PET-OMat-S (machine-learned potential) predicts that CuAg2SnSe4 [I-4] has a volume of 26.2 Å³/atom.
GGA-PBEsol predicts that Sr4P3N [Cm] has a volume of 29.6 Å³/atom.
rev-vdW-DF2 gives AuAsS2 [Cm] a volume of 22.7 Å³/atom.
r2SCAN-L gives cubic perovskite NbCaO3 [Pm-3m] a volume of 12.8 Å³/atom.
HSE predicts that PtZnSrO4 [P2/m] has a volume of 13.8 Å³/atom.
GGA-PBEsol predicts that HfCuAs2 [R-3m] has a volume of 18.1 Å³/atom.
PET-OMat-S (machine-learned potential) gives Cd3MgS2Se2 [R3m] (under biaxial strain of -1% in the (0001) plane) a volume of 21.3 Å³/atom.
r2SCAN+rVV10 gives bct silicon [I4/mmm] (at 2 gigapascals) a volume of 20.7 Å³/atom. In the lab, Si (Fd-3m) at ambient pressure shows a volume of 20.02 Å³/atom (300 K, diffraction).
GGA-PBEsol predicts that In5Ga2Sb7 [R3m] has a volume of 32.9 Å³/atom.
rMS-RPBEl predicts that Ta2TiB4 [Immm] has a volume of 10.1 Å³/atom.
MACE-MPA-0+D3(BJ) (machine-learned potential) gives Sr3CaS3O [Amm2] a volume of 23.4 Å³/atom.
GGA-PBEsol predicts that Hg4Se3Te [Amm2] has a volume of 30.2 Å³/atom.